Cu$_4$Si$_5$O$_{12}$ [P-42$_1$c], ISPIN = 1; HSE06; computed band gap: 3.66 eV
NdThGeTaO$_8$(001) slab [I-4], against: SiC; band alignment (HSE06, as a correction to r2SCAN) (remark: 4f levels left out); electron barrier height Φ$_e$ from cubic SiC calculated with HSE06: 2.14 eV; HSE06 hole injection barrier from cubic SiC: 1.53 eV; HSE06 barrier height min(Φ$_e$, Φ$_h$) from SiC (cubic) for the most stable surface orientation: 1.53 eV
SiC [Pnma]; r2SCAN; heat of formation: -0.27 eV atom⁻¹ [measured: SiC (phase not stated): formation enthalpy = -65.3 kJ/mol, or -0.338 eV/atom (298 K)]
Ga$_2$IrRu [P4/mmm]; r2SCAN; heat of formation: -0.44 eV atom⁻¹
Fe$_9$Ge$_2$As [P6$_3$/mmc]; r2SCAN; V/N: 12.4 Å³ per atom
Ru$_2$PrSi$_2$(112) slab [P4/nmm]; r2SCAN; work function Φ: 4.08 eV
AlNiLi$_2$(110) slab [F-43m], ISPIN = 1; r2SCAN; work function Φ: 3.83 eV
RbFe12Co14Ga4 [P4/mmm]; r2SCAN (remark: the magnetic order is undecided); magnetization M: 1.97 μ_B/atom
Ir3Pt19Cu2Si12 [P-42m]; r2SCAN; V/N: 15.1 Å³ per atom
Nb$_2$Ta$_6$C$_5$As$_4$ [P2/m]; r2SCAN; volumetric mass density: 11.49 g/cm3; formation energy ΔE$_{cp}$ relative to the most competing phases: 105 meV atom⁻¹; cohesive energy (E$_{coh}$): 7.03 eV atom⁻¹; D(E$_F$): 0.28 per eV per atom
ZnP2O6N2H6 [P-3]; r2SCAN+D4; volumetric mass density: 2.91 g/cm3; formation energy ΔE$_{cp}$ relative to the most competing phases: 32 meV atom⁻¹
TmAu2Cd [Fm-3m]; r2SCAN; V/N: 20.1 Å³ per atom
YbCl$_2$(0001) slab [P-3m1]; r2SCAN+rVV10; surface energy: 0.10 J/m²
CuBiOTe(103) slab [P4/nmm]; r2SCAN; surface energy: 0.44 J/m²
Al$_3$GaAs$_4$ [P-43m]; HSE06; computed lowest direct bandgap: 2.09 eV; computed E$_{gap}$ with SO coupling: 1.82 eV [measured: Ga0.25Al0.75As (alloy, F-43m): smallest direct gap = 2.42 eV (300 K, Schottky barrier photoresponse), band gap = 2.0 eV (300 K, indirect, Schottky barrier photoresponse)]
SnZn$_2$SiN$_4$ [Pc]; HSE06; computed lowest direct bandgap: 2.97 eV; computed E$_{gap}$ with SO coupling: 2.88 eV
1T-MnO$_2$ [P-3m1]; r2SCAN+U; V/N: 11.1 Å³ per atom [measured: MnO2 (P42/mnm): volume = 9.24 Å³/atom (diffraction)]
NiGeO$_3$ [R-3], ion: Cu, by: interstitial, directions: 1; a search for hops corrected in HSE06 (with a learned potential, which alone relaxed some or all structures); HSE06 diffusion barrier for interstitial copper along the most favourable path: 1.39 eV
Ir3Si [I4/mcm], (103) surface; r2SCAN; work function Φ: 5.04 eV
Cu$_2$Bi$_2$Pb$_2$O$_4$TeSe [Pmma]; r2SCAN+rVV10; E$_{exf}$ per unit area: 26.0 meV Å⁻²
Zn$_2$Cu$_3$RhCa$_6$As$_6$(10-12) slab [P-62m]; r2SCAN (remark: perhaps lowered by a distortion); surface energy: 0.95 J/m²
K2Zr3N4Te [P4/nmm]; HSE06; computed band gap: 0.84 eV
AlIr$_2$Sc [Fm-3m]; r2SCAN; volumetric mass density: 12.72 g/cm3; cohesive energy (E$_{coh}$): 6.56 eV atom⁻¹; D(E$_F$): 0.055 per eV per atom
TaHf$_2$Si$_2$(201) slab [P4/mbm]; PBEsol; surface energy: 2.42 J/m²
Sc$_2$BaTe$_4$(010) slab [P2/m]; r2SCAN; surface energy: 0.41 J/m²
FeNbGe$_2$ [Pbam]; r2SCAN; bulk modulus: 159 GPa
Ti$_3$C$_2$Sb [P6$_3$/mmc]; r2SCAN; V/N: 13.2 Å³ per atom
In$_{13}$N$_8$ [R3m]; r2SCAN+rVV10; ⟨γ⟩_Wulff: 0.77 J/m²; area fraction of the dominant facet family in the Wulff shape: 57 %; flatness of the equilibrium crystal habit: 2.49; crystal elongation from the Wulff construction: 1; formation energy of a 5-nanometer particle: 0.057 eV atom⁻¹
In$_{25}$Se$_{24}$ [C2/m]; r2SCAN+rVV10; modulus of elasticity in shear: 12 GPa; Young's modulus (Y): 30 GPa
MgK$_2$S$_2$ [Ibam]; r2SCAN; heat of formation: -1.52 eV atom⁻¹
ZnMgO$_2$ [Pmmn]; r2SCAN+rVV10; modulus of elasticity in shear: 100 GPa; Young's modulus (Y): 253 GPa
Cd$_2$Si$_3$Se$_8$(201) slab [P-4]; r2SCAN (remark: perhaps lowered by a distortion); surface energy: 0.42 J/m²